Simulation summary

- cubic perovskite KMgH3: r2SCAN volume 12.7 Å³/atom [experiment: volume 13.04 Å³/atom (diffraction)]